First-principles data

formula	space group	system	functional	remark	result	experiment
V<sub>2</sub>TiSe<sub>4</sub>	No. 12	at 300 K	r²SCAN	-	lattice thermal conductivity κ<sub>L</sub> 5.8 W/mK; κ<sub>L</sub> (isotopically pure) 5.9 W/mK; lattice contribution to the thermal conductivity with 100 nm grains 4.0 W/mK; thermal diffusivity α (lattice only) 3.0 mm²/s; heat capacity at constant volume (C<sub>v</sub>) 1.96 MJ/(m³ K); anharmonic phonon linewidth as a percentage of phonon frequency (weighted by heat capacity) 1.1	-
Pd<sub>2</sub>Nb	No. 71	at 600 K	r²SCAN	metallic, and in good metals electrons carry most of the heat; by r2SCAN, their part is 59 W/(m K) at 300 K; the lattice part leaves out scattering by electrons, so may be too high	lattice thermal conductivity κ<sub>L</sub> 5.8 W/mK; κ<sub>L</sub> (isotopically pure) 5.9 W/mK; lattice contribution to the thermal conductivity with 100 nm grains 5.0 W/mK; thermal diffusivity α (lattice only) 2.2 mm²/s; heat capacity at constant volume (C<sub>v</sub>) 2.63 MJ/(m³ K); anharmonic phonon linewidth as a percentage of phonon frequency (weighted by heat capacity) 1.7	-
ScLa<sub>3</sub>O<sub>6</sub>	No. 148	at 300 K	r²SCAN	-	lattice thermal conductivity κ<sub>L</sub> 5.4 W/mK; κ<sub>L</sub> (isotopically pure) 5.4 W/mK; lattice contribution to the thermal conductivity with 100 nm grains 3.2 W/mK; thermal diffusivity α (lattice only) 2.5 mm²/s; heat capacity at constant volume (C<sub>v</sub>) 2.12 MJ/(m³ K); anharmonic phonon linewidth as a percentage of phonon frequency (weighted by heat capacity) 2.7	-
CuCrO2	P63/mmc	at 300 K	r2SCAN+U	-	lattice thermal conductivity κ<sub>L</sub> 72 W/mK; κ<sub>L</sub> (isotopically pure) 74 W/mK; lattice contribution to the thermal conductivity with 100 nm grains 28 W/mK; thermal diffusivity α (lattice only) 25 mm²/s; heat capacity at constant volume (C<sub>v</sub>) 2.83 MJ/(m³ K); anharmonic phonon linewidth as a percentage of phonon frequency (weighted by heat capacity) 0.66	CuCrO2 (R-3m): thermal conductivity = 5.5 W/(m K) (polycrystal, 300 K)
AuCr2Se4	Fd-3m	at 300 K	r²SCAN	metallic, and in good metals electrons carry most of the heat; the lattice part leaves out scattering by electrons, so may be too high	lattice thermal conductivity κ<sub>L</sub> 3.5 W/mK; κ<sub>L</sub> (isotopically pure) 3.5 W/mK; lattice contribution to the thermal conductivity with 100 nm grains 2.0 W/mK; thermal diffusivity α (lattice only) 1.9 mm²/s; heat capacity at constant volume (C<sub>v</sub>) 1.82 MJ/(m³ K); anharmonic phonon linewidth as a percentage of phonon frequency (weighted by heat capacity) 1.7	-
Ge<sub>3</sub>O<sub>4</sub>	No. 55	at 600 K	r²SCAN	-	lattice thermal conductivity κ<sub>L</sub> 5.1 W/mK; κ<sub>L</sub> (isotopically pure) 5.1 W/mK; lattice contribution to the thermal conductivity with 100 nm grains 4.1 W/mK; thermal diffusivity α (lattice only) 1.7 mm²/s; heat capacity at constant volume (C<sub>v</sub>) 2.99 MJ/(m³ K); anharmonic phonon linewidth as a percentage of phonon frequency (weighted by heat capacity) 4.3	-
Ca3Mg2Cu2Sb4	P-3m1	at 300 K	r2SCAN+rVV10	-	lattice thermal conductivity κ<sub>L</sub> 3.1 W/mK; κ<sub>L</sub> (isotopically pure) 3.1 W/mK; lattice contribution to the thermal conductivity with 100 nm grains 2.2 W/mK; thermal diffusivity α (lattice only) 2.0 mm²/s; heat capacity at constant volume (C<sub>v</sub>) 1.57 MJ/(m³ K); anharmonic phonon linewidth as a percentage of phonon frequency (weighted by heat capacity) 1.6	-
LaY(AsO4)2	I-4	at 300 K	r²SCAN	-	lattice contribution to the thermal conductivity parallel to a 6.8 W/mK; lattice thermal conductivity κ<sub>l</sub> in the b direction 6.8 W/mK; κ<sub>L</sub> along c 4.5 W/mK	-